{"compound": "tetragonal potassium bismuth hafnium oxide (KBiHf2O6)", "space_group": "P4/mmm", "method": "r2SCAN", "lattice constant a [Å]": 4.085, "lattice constant c [Å]": 8.183, "density [g/cm³]": 8.526, "mean distance to the nearest neighbour [Å]": 2.201}
{"compound": "Na5NiO4", "space_group": "Pmn21", "method": "PBE+U", "lattice constant a [Å]": 7.518, "lattice constant b [Å]": 6.295, "lattice constant c [Å]": 5.991}
{"compound": "tetragonal Bi2O2Se", "space_group": "I4/mmm", "system": "+1.2% equibiaxial strain in (110)", "method": "PBEsol", "lattice constant a [Å]": 3.885, "lattice constant c [Å]": 12.29, "density [g/cm³]": 9.470, "mean distance to the nearest neighbour [Å]": 2.510, "shortest distance from O to its first shell of neighbours [Å]": 2.322, "longest distance from O to its first shell of neighbours [Å]": 2.322, "experiment": "unstrained Bi2O2Se (tetragonal layered, I4/mmm): a = 3.88, c = 12.16 Å"}
{"compound": "rhombohedral lithium indium chloride (LiInCl4)", "space_group": "R-3m", "method": "PBEsol", "lattice constant a [Å]": 4.910, "lattice constant c [Å]": 19.08, "density [g/cm³]": 3.296, "mean distance to the nearest neighbour [Å]": 2.473, "shortest distance from Cl to its first shell of neighbours [Å]": 2.373, "longest distance from Cl to its first shell of neighbours [Å]": 2.573}
{"compound": "rutile HfO2", "space_group": "P42/mnm", "method": "r2SCAN", "lattice constant a [Å]": 4.817, "lattice constant c [Å]": 3.206, "density [g/cm³]": 9.397, "mean distance to the nearest neighbour [Å]": 2.078, "shortest distance from Hf to another atom [Å]": 2.078, "experiment": "HfO2 (tetragonal, P42/nmc): density 10 g/cm³ (high-temperature form)"}
{"compound": "monoclinic hafnium titanium molybdenum nitride (Hf2Ti3Mo3N8)", "space_group": "Pm", "system": "uniaxial strain ε = +1.5% along [001]", "method": "PBE", "lattice constant a [Å]": 6.071, "lattice constant b [Å]": 3.038, "lattice constant c [Å]": 9.184, "density [g/cm³]": 8.828, "mean distance to the nearest neighbour [Å]": 2.121, "shortest distance from N to its first shell of neighbours [Å]": 2.086}
{"compound": "Cu3Mg2CdSb4", "space_group": "P-42m", "system": "at 2 GPa", "method": "PBEsol", "lattice constant a [Å]": 5.930, "lattice constant c [Å]": 6.620, "density [g/cm³]": 5.982, "mean distance to the nearest neighbour [Å]": 2.646, "shortest distance from Sb to its first shell of neighbours [Å]": 2.550, "longest distance from Sb to its first shell of neighbours [Å]": 2.870}
{"compound": "trigonal Ge2Ga2O5", "space_group": "P-3m1", "system": "1 GPa", "method": "rev-vdW-DF2", "lattice constant a [Å]": 3.097, "lattice constant c [Å]": 12.70, "density [g/cm³]": 5.741, "mean distance to the nearest neighbour [Å]": 2.128, "shortest distance from O to its first shell of neighbours [Å]": 1.918, "longest distance from O to its first shell of neighbours [Å]": 2.338}
{"compound": "orthorhombic intermetallic CaZn4Cu", "space_group": "Cmmm", "system": "+1.5% equibiaxial strain in (001)", "method": "PBEsol", "lattice constant a [Å]": 5.346, "lattice constant b [Å]": 9.110, "lattice constant c [Å]": 4.106, "density [g/cm³]": 6.064, "mean distance to the nearest neighbour [Å]": 2.623, "shortest distance from Ca to its first shell of neighbours [Å]": 3.036}
{"compound": "Pb3HfTi2O9", "space_group": "Cmmm", "method": "PBE", "lattice constant a [Å]": 5.702, "lattice constant b [Å]": 17.10, "lattice constant c [Å]": 4.052, "density [g/cm³]": 8.744, "mean distance to the nearest neighbour [Å]": 2.112}
{"compound": "hexagonal tungsten molybdenum telluride (WMoTe4)", "space_group": "P-6m2", "system": "+1.5% equibiaxial strain in (0001)", "method": "rev-vdW-DF2", "lattice constant a [Å]": 3.588, "lattice constant c [Å]": 13.98, "density [g/cm³]": 8.419, "mean distance to the nearest neighbour [Å]": 2.744, "shortest distance from W to its first shell of neighbours [Å]": 2.746, "longest distance from W to its first shell of neighbours [Å]": 2.746}
{"compound": "monoclinic V3Li2O4F4", "space_group": "Pm", "method": "PBE+U", "lattice constant a [Å]": 4.990, "lattice constant b [Å]": 3.055, "lattice constant c [Å]": 9.803, "β of the conventional cell [°]": 92.10}